DFT results

We ran WC on La3LuO6 [R-3, no. 148] (remark: doubtful) and found that its directional harmonic mean hole mass ⟨1/mh*⟩⁻¹ is 2.239 m_0. We ran DFT-HSE06 on Ge5Si3 [P3m1, no. 156] and found that its theoretical band gap Eg is 0.94 eV. When defect chalcopyrite cadmium thioaluminate [I-4, no. 82] (+1% biaxial strain parallel to (110)) is calculated with rev-vdW-DF2, the theoretical smallest valence-to-conduction band gap at the same k-point is 2.734 eV. In the lab, unstrained CdAl2S4 (I-4) shows a band gap of 3.82 eV (single crystal, 295 K, transmittance and reflectance). When Li2CdSnS4 [Pmn21] (+1.5% biaxial strain in the (010) plane) is calculated with DFT-PBEsol, the electron effective mass is 0.25 m_0.